PET-OMAD-S+D3(BJ) (machine-learned potential) gives C10H10O2S2 [C2/c] (-1.5% biaxial strain in the (010) plane) an average volume per atom of 9.6 A^3/atom. As measured, unstrained C10H10O2S2 (C2/c) has a volume of 10.54 Å³/atom (153 K, diffraction).

rev-vdW-DF2 predicts that Au2N4TeSe [P-1] (P-1 order with 67% unlike pairs) (remark: doubtful: the cell isn't fully relaxed) has an average volume per atom of 25.4 A^3/atom.

PET-OMAD-S+D3(BJ) (machine-learned potential) predicts that rhombohedral Ag2Cl6Sn [R-3, #148] (-1% biaxial strain in the (0001) plane) has an average volume per atom of 22.3 A^3/atom.

PBEsol predicts that trigonal Mo2Ru3 [P3m1, #156] (at 12 GPa) has an average volume per atom of 13.6 A^3/atom.

SG4 predicts that InHBr2 [I4/mcm] (remark: doubtful: it relaxed to a cell whose proportions differ from the given one's by over 8%) has an average volume per atom of 25.8 A^3/atom.

PET-OMat-S (machine-learned potential) gives hexagonal Al3CoGaRuSc3 [P-6, #174] an average volume per atom of 16.9 A^3/atom.

EAM (force field) gives alpha-tantalum an average volume per atom of 18.0 A^3/atom. In the lab, it shows a volume of 18.06 Å³/atom (diffraction).

LDA gives Hf6IrGa2 [P-62m] (at 8 GPa) an average volume per atom of 17.8 A^3/atom.

r2SCAN gives Ni6IrCo [P4/mmm] an average volume per atom of 11.2 A^3/atom.

PBEsol predicts that cubic zinc peroxide [Fm-3m, #225] has an average volume per atom of 9.7 A^3/atom.

r2SCAN predicts that monoclinic Br12Ir2KNa2Rb3 [Cm, #8] has an average volume per atom of 33.1 A^3/atom.

SevenNet-0 (machine-learned potential) gives hexagonal Ir2Si [P-62m, #189] an average volume per atom of 14.0 A^3/atom.